LaTaO4 (I41/a); PBEsol; static dielectric constant 17.4 [experimental value: LaTaO4 (monoclinic P21/c): static permittivity = 21.2 (ceramic, 300 K, infrared reflectivity fit)]
LaAgCuZn$_3$ (P$\bar{6}$m2); LAK (remark: doubtful: it includes the strain energy of another functional's geometry); formation energy -0.24 eV/atom
MnSe2 (P63/mmc), on the lattice of VSe2; r²SCAN+rVV10 (remark: without LO-TO splitting); highest zone-center phonon 299 cm-1
delafossite YCuO2 (R-3m), +4.5% shear strain between [11-20] and [1-100]; r2SCAN; lowest optical phonon at the zone centre (negative if imaginary) 122.2 cm⁻¹
rhombohedral perovskite LaAlO$_3$, uniaxially strained by +2.4% along [1$\bar{1}$00]; PET-OMat-S (machine-learned potential); energy relative to the unstrained cell 5.110 meV/atom; uniaxial stress, positive in tension 6.433 GPa
beta-cristobalite-type GeO2 (I-42d), +3% biaxial strain in the (001) plane; r2SCAN (remark: without LO-TO splitting); highest zone-center phonon 936 cm-1 [experimental value: unstrained GeO2 (rutile, P42/mnm): highest zone-centre phonon = 870 cm⁻¹ (B2g Raman)]
KPdO$_6$Br (P312); PBEsol; elastic constant C33 55.33 GPa; elastic constant C44 15.19 GPa; Poisson's ratio (Hill average) 0.290; longitudinal speed of sound in a polycrystal 4.904 km/s; transverse speed of sound in a polycrystal 2.666 km/s; elastic Debye temperature 363.2 K
TiPdRhGa (I$\bar{4}$m2); r²SCAN+SOC; formation energy -0.81 eV/atom
SrTiSb (I4/mmm), +1% biaxial strain parallel to (110), zero out-of-plane strain; MACE-MPA-0 (machine-learned potential); lowest optical phonon at the zone centre (negative if imaginary) 71.66 cm⁻¹
Ca$_2$In$_2$I$_3$Cl$_3$ (Cm); vdW-DF-cx; electron effective mass 3.36 m_e
CoAuAgIn$_2$ (P3m1); optB88-vdW; density of states within about 0.2 eV of the Fermi level 0.729 states/eV per atom; spin polarisation near the Fermi level -39.44 %; largest spin moment on one atom 1.057 μB
Zr$_5$TiO$_6$ (P$\bar{6}$); HSE06; volume 12.3 Å³/atom
Ca2Pd3In (R-3m); r2SCAN; volume 20.3 Å³/atom
TaMo$_4$ (I4/m), (001)-plane biaxial strain: +3.6%; CHGNet 0.3.0 (machine-learned potential); volume 16.6 Å³/atom
Pb$_2$In$_2$O$_5$ (P4/mmm), constrained to the Ba$_2$In$_2$O$_5$ lattice; r2SCAN; calculated band gap 1.42 eV
La$_2$RhCuC (P4/mmm), constrained to the La$_2$RhAuC lattice; r²SCAN+D3(BJ)+SOC; density of states within about 0.2 eV of the Fermi level 0.407 states/eV per atom